Within DFT (PBEsol), ZnRu3V2 (P4/mmm, No. 123) is found to have an elastic constant C33 of 350.0 GPa, an elastic constant C44 of 111.1 GPa, a Poisson's ratio (Hill average) of 0.307, a longitudinal speed of sound in a polycrystal of 6.269 km/s, a transverse speed of sound in a polycrystal of 3.308 km/s and an elastic Debye temperature of 466.6 K. Within DSH, spinel cadmium aluminate is found to have a calculated smallest direct gap of 5.988 eV. AuZr (P4/nmm, No. 129) was studied in r2SCAN meta-GGA, where its density of states within about 0.2 eV of the Fermi level equals 0.512 states/eV per atom and its mean Fermi velocity equals 5.135 10⁵ m/s. Zr3SeS5 (R3, No. 146) (-1% biaxial strain parallel to (0001)) was studied in PET-OMAD-S+D3(BJ) (machine-learned potential), where its volume equals 20.5 Å³ per atom. Within HISS+SOC, Hf2Ti2N4SO (Amm2) (remark: doubtful) is found to have an electron effective mass of 0.39 electron masses. ScY3S4 (Pm-3m, No. 221) was studied in r2SCAN meta-GGA, where its density of states within about 0.4 eV of the Fermi level equals 0.478 states/eV per atom, its shear modulus (Hill average) equals 49.27 GPa, its Young's modulus (Hill average) equals 127.1 GPa, its highest zone-centre vibration of the computed cell equals 314.1 cm⁻¹, its energy of mixing from ScS and YS in the Fm-3m structure equals 24.97 meV/atom and its Poisson's ratio (Hill average) equals 0.290. Within r2SCAN meta-GGA, Fe2Pb2OS2F2 (I4/mmm, No. 139) (at 2 GPa) (remark: doubtful: the run may have ended in a false, metastable or unconverged electronic or spin state; without LO-TO splitting) is found to have a highest zone-center phonon of 549 cm⁻¹. GaAlBaB2O7 (R3, No. 146) (ε_[11-20] = +1.2%, uniaxial) was studied in r2SCAN meta-GGA, where its energy relative to the unstrained cell equals 0.723 meV/atom and its uniaxial stress, positive in tension equals 1.374 GPa. lithium monoboride (P63/mmc, No. 194) (constrained to the IrB lattice) was studied in DFT-LDA, where its calculated band gap equals 0.00 eV. Experimentally, SrNb2O6 (P21/c) has a volume of 13.18 Å³/atom (diffraction). Within DFT (PBEsol), strontium metaniobate (P-31m, No. 162) is found to have a volume of 14.2 Å³ per atom. Within DFT (PBEsol), zinc-blende beryllium sulfide (F-43m, No. 216) (-1% biaxial strain parallel to (110)) is found to have a volume of 14.0 Å³ per atom. Within r2SCAN+D4, Cu2SrO2 (I41/amd, No. 141) (ε_[001] = -1%, uniaxial) is found to have a lowest optical phonon at the zone centre (negative if imaginary) of 55.88 cm⁻¹, a mean electronic relative permittivity of 5.600, a long-wavelength refractive index (mean over directions) of 2.366 and a birefringence (extraordinary less ordinary index) of -0.060. Within optPBE-vdW, Cd2SrTeO6 (R-3, No. 148) is found to have a volume of 14.5 Å³ per atom. Within DFT (PBEsol), WMoSi2 (Imm2) (remark: without LO-TO splitting) is found to have a highest zone-center phonon of 434 cm⁻¹. NaBrF2 (P63/mmc, No. 194) (at 8 GPa) was studied in r2SCAN meta-GGA, where its calculated smallest direct gap equals 1.372 eV. Sn2HfGeO8 (Imm2, No. 44) was studied in r2SCAN meta-GGA (remark: without LO-TO splitting), where its highest zone-center phonon equals 806 cm⁻¹. Within DFT (PBEsol), HgRb4P2 (R-3m, No. 166) is found to have an elastic constant C13 of 7.70 GPa, an elastic constant C33 of 38.33 GPa, an elastic constant C44 of 5.27 GPa, a Poisson's ratio (Hill average) of 0.294, a longitudinal speed of sound in a polycrystal of 2.663 km/s and a transverse speed of sound in a polycrystal of 1.439 km/s. ZrIrAl (P63/mmc) was studied in r2SCAN meta-GGA, where its resistivity times mean free path, ρλ (along c) equals 10.13 10⁻¹⁶ Ω m². Within r2SCAN meta-GGA, MgZn5O6 (P-3m1) (remark: without LO-TO splitting) is found to have a highest zone-center phonon of 618 cm⁻¹. Cu2PtZr (P4/mmm, No. 123) was studied in BLYP, where its volume equals 16.7 Å³ per atom. Within SevenNet-0 (machine-learned potential), Hf2AlN (R-3m) is found to have a formation energy of -1.13 eV per atom. monoclinic AlNbO4 (C2/m) (+3% uniaxial strain along [010]) was studied in DFT (PBEsol) (remark: without LO-TO splitting), where its highest zone-center phonon equals 920 cm⁻¹. Within DFT (PBEsol), Cu2SiS3 (Cmc21, No. 36) (+2% [100] uniaxial strain, lateral dimensions fixed) is found to have an energy relative to the unstrained cell of 3.085 meV/atom and a uniaxial stress, positive in tension of 2.867 GPa. Within DFT (PBEsol), Y2CN2O2 (P-3m1, No. 164) (sheared by +6.75% between the [11-20] and [1-100] axes) is found to have an energy relative to the unstrained cell of 9.362 meV/atom and a shear stress of 3.223 GPa. Within DFT (PBEsol), NbTaHfC3 (I4mm, No. 107) is found to have a phonon-limited resistivity at 300 K of 20.2 μΩ cm. Within r2SCAN+rVV10, NiHf2Si2 (Immm, No. 71) is found to have a formation energy of -0.89 eV per atom. HgNa2O2 (I4/mmm, No. 139) (-1.5% [100] uniaxial strain, lateral dimensions fixed) was studied in B3LYP, where its calculated band gap equals 3.29 eV. Within PET-MAD-S 1.6 (machine-learned potential), PtNb2 (I4/mcm, No. 140) (-0.8% biaxial strain parallel to (001)) is found to have a lowest optical phonon at the zone centre (negative if imaginary) of 91.94 cm⁻¹. V2MgS6 (C2/m, No. 12) ((001) in-plane biaxial strain of +3%, no out-of-plane cell relaxation) was studied in DFT (PBEsol), where its calculated band gap equals 0.61 eV. TaVPt6 (Cmmm) (+2.4% biaxial strain in the (001) plane, other dimensions held) was studied in r2SCAN meta-GGA, where its mean distance to the nearest neighbour equals 2.754 Å, its shortest distance from Pt to its first shell of neighbours equals 2.746 Å and its longest distance from Pt to its first shell of neighbours equals 2.845 Å. Ag2CaBaTe2F2 (P4mm, No. 99) (at 3 GPa) was studied in WC, where its calculated smallest direct gap equals 1.209 eV. Within GW (G₀W₀@r2SCAN), HgCdZnMgSe4 (I-4, No. 82) is found to have a calculated band gap of 1.83 eV.